Calculated properties

When Mo2SSe2Te (space group Pm) is calculated with hybrid DFT (HSE06), the calculated band gap is 1.11 eV.
We ran hybrid DFT (HSE06) on a sheet of GaSe and found that its calculated smallest direct gap is 3.105 eV.
We ran DFT (PBE) on Ti2Ta2CN (space group Cmmm) (1 + 1 superlattice) and found that its mean distance from C to its 6 nearest neighbours is 2.118 Å.
We ran DFT (PBE) on beta-LiAg (space group Pm3̄m) and found that its volume is 16.0 Å³ per atom. As measured, it has a volume of 15.90 Å³/atom (diffraction).
We ran WC on ordered Nb₀.₅Ta₀.₅Si₂ (space group F222) (remark: doubtful: it includes the strain energy of another functional's geometry) and found that its formation energy is -0.55 eV per atom.
We ran DFT (PBE) on TaMo2 (space group Fmmm) (remark: doubtful: it includes the strain energy of another functional's geometry) and found that its formation energy is -0.08 eV per atom.
We ran r2SCAN+D3(BJ) on a sheet of GaS (two layers, turned 180°, S over a hollow) and found that its ionization energy is 6.23 eV.
When ordered Cd₀.₂₅Mg₀.₂₅Zn₀.₅Se₀.₅S₀.₅ (space group P3m1) (4:4 superlattice) is calculated with DFT (PBEsol), the electron effective mass is 0.13 electron masses.
We ran DFT (PBEsol) on LaScTaNbO₈ (space group P1) (2:2 superlattice) and found that its calculated band gap is 3.49 eV.
We ran DFT (r2SCAN) on ordered In₀.₂₅Ga₀.₇₅As (space group Pmm2) and found that its calculated band gap is 0.55 eV. In experiments on In0.25Ga0.75As (alloy, F-43m), the band gap is 1.18 eV (film, strained on GaAs, optical measurement).
We ran DFT-LDA on a sheet of InS (bilayer, 0° twist, S at the hollow site) and found that its ionization energy is 6.30 eV.
When Au₃CuSn₂Sb₂ (space group P2/m) (1:1 superlattice) is calculated with DFT (r2SCAN), the density of states within about 0.4 eV of the Fermi level is 0.379 states/eV per atom.
When Pd (space group Fm-3m) is calculated with DFT (PBE), the volume is 15.3 Å³ per atom. When it is measured, the volume is 14.71 Å³/atom (diffraction).
When W₆ReMo (space group P2/m) (2:2 superlattice) is calculated with PET-OMAD-S (machine-learned potential), the formation energy is 0.02 eV per atom.
We ran PBE+D3(BJ) on ordered Hf₀.₅Zr₀.₅SeTe (space group Cm) (1:1 superlattice) and found that its mean distance from Hf to its 6 nearest neighbours is 2.772 Å and its mean distance from Zr to its 6 nearest neighbours is 2.788 Å.
When WReSe₄ (space group P6̄m2) is calculated with DFT-LDA, the volume is 19.2 Å³ per atom.
When a sheet of Sb2SeTe2 (two layers, parallel, Se over a deeper Te) is calculated with PBE+D3 (remark: doubtful), the electron affinity is 3.82 eV.
We ran PET-OMat-S (machine-learned potential) on SrLaPd₄Ge₄ (space group Pmmn) (2:2 superlattice) and found that its volume is 20.1 Å³ per atom.
We ran PET-OMat-S (machine-learned potential) on PtAg₄ (space group R3̄m) and found that its formation energy is -0.02 eV per atom.
When Fe₂PdNi (space group P4/mmm) is calculated with DFT (PBEsol), the volume is 12.0 Å³ per atom.
When ferroelectric orthorhombic HfO₂ is calculated with GW (G0W0 from PBE), the calculated band gap is 6.02 eV. Experiment gives HfO2 (phase not stated) a band gap of 5.6 eV (approximate, gate dielectric).
When Fe3Ni (space group P4/mmm) is calculated with rSCAN, the calculated band gap is 0.00 eV.
When a sheet of InScSTe₂ (bilayer, 0° twist, S atop Te) is calculated with HSEsol, the calculated smallest direct gap is 1.242 eV.
When VGeO₄ (space group P4̄2₁m) (2:2 superlattice) is calculated with DFT (PBEsol), the magnetic moment is 0.17 μB per atom.
We ran PBE+D3(BJ) on a sheet of Bi2S3 (two layers, turned 180°, S over S) and found that its electron affinity is 5.28 eV.
We ran PBE+D3(BJ) on WMoSeSTe2 (space group P3m1) (1 + 1 superlattice) and found that its hole mass (harmonic mean over directions) is 0.998 m_e.
When Hf2ZrSnH8 (space group R-3m) (1 + 1 superlattice) is calculated with r2SCAN+SOC, the density of states within about 0.4 eV of the Fermi level is 0.244 states/eV per atom.
We ran DFT (r2SCAN) on TiTaWVC2 (space group Pm) (2 + 2 superlattice) and found that its mean distance from Ta to its 3 nearest neighbours is 2.142 Å and its mean distance from W to its 3 nearest neighbours is 2.112 Å.
We ran DFT (PBEsol) on GdC (space group Fm-3m) (remark: doubtful) and found that its density of states within about 0.4 eV of the Fermi level is 1.045 states/eV per atom and its spin polarisation near the Fermi level is -19.48 %.
We ran DFT (PBEsol) on ordered In₀.₅Al₀.₂₅Ga₀.₂₅As₀.₅P₀.₅ (space group Pmm2) (1:1 superlattice) and found that its hole mass (harmonic mean over directions) is 0.127 m_e.
We ran DFT (r2SCAN) on perovskite Ti₃AlC and found that its density of states within about 0.4 eV of the Fermi level is 0.606 states/eV per atom.
We ran DFT-LDA on a sheet of WSeTe (bilayer, 0° twist, Se atop W) (remark: doubtful) and found that its ionization energy is 4.42 eV.